Formula  Space group  Case  experiment  Theory  Remark  Result
La₂CeIr₉  R3m  -  -  r2SCAN meta-GGA  -  volume 18.3 Å³/atom
ordered Hf₀.₅Ti₀.₅NCl  Pmm2  neutral N vacancy defect (VN) (site 1 of 2), periodic cell with 24 atoms  -  PBE+D3(BJ)  -  average nearest-neighbor outward relaxation at the defect site 0.081 angstrom; maximum displacement of a host atom from its unrelaxed position 0.164 angstrom
PbGe2Si3C3Sn3  Cm  -  -  DFT (PBE)  -  volume 20.6 Å³/atom
Al₂In₄SbAs₄P  P1  -  -  SevenNet-0 (machine-learned potential)  -  volume 27.9 Å³/atom
(0001) Si₃As₃N surface  P6₃/m  thickness t = 5.7 Å  -  HSE06@PBE  -  calculated VBM–CBM gap 1.59 eV
(0 0 1) MoCr₂Si₆ surface  C222  thickness t = 12.9 Å  -  PET-OMat-S (machine-learned potential)  -  surface formation energy 1.65 J/m^2
TiVO₄  Cm  -  -  PW91  -  D(E) averaged from about 0.4 eV below to about 0.4 eV above EF 0.318 states/eV per atom; spin polarisation near the Fermi level 87.14 %; largest on-site spin moment 1.141 μB
Cr₃Si  Pm3̄n  neutral Si vacancy defect (VSi), periodic cell with 32 atoms  -  DFT-LDA  -  D(E) averaged from about 0.4 eV below to about 0.4 eV above EF 0.674 states/eV per atom
ordered Sn₀.₅Ge₀.₅Se  Pmc2₁  isolated sheet, number of layers: 1  -  rev-vdW-DF2  doubtful  ionization energy 4.88 eV
ordered Ti₀.₅Zr₀.₅O₂  P2₁/c  -  Ti0.5Zr0.5O2 (alloy, Pbcn): band gap = 3.65 eV (diffuse reflectance at room temperature)  PW91  -  calculated VBM–CBM gap 2.05 eV
CoNi₂Si₆  P3̄m1  -  -  DFT (PBE)  -  volume 13.2 Å³/atom
InBiSb₄Se₆Te₃  -  isolated sheet  -  HSE06 hybrid DFT  doubtful: it includes the strain energy of another functional's geometry  alloy formation energy referenced to the corresponding Bi₂Sb₄Se₆Te₃ and In₂Sb₄Se₆Te₃ sheets 1.466 meV atom⁻¹
La₂MnCoSn₂  P4̄m2  -  -  DFT (PBE)  -  D(E) averaged from about 0.4 eV below to about 0.4 eV above EF 1.076 states/eV per atom; spin polarisation near the Fermi level -24.66 %; largest on-site spin moment 3.482 μB
(1 0 0) ordered CdS₀.₆Se₀.₄ surface  I4̄m2  thickness t = 8.4 Å  -  r2SCAN meta-GGA  -  surface formation energy 0.41 J/m^2
rock-salt TiC  Fm3̄m  -  -  WC  -  D(E) averaged from about 0.4 eV below to about 0.4 eV above EF 0.161 states/eV per atom
Co₂PtNi  Pmmm  -  -  DFT (PBEsol)  -  D(E) averaged from about 0.4 eV below to about 0.4 eV above EF 1.146 states/eV per atom; spin polarisation near the Fermi level -63.69 %; largest on-site spin moment 1.791 μB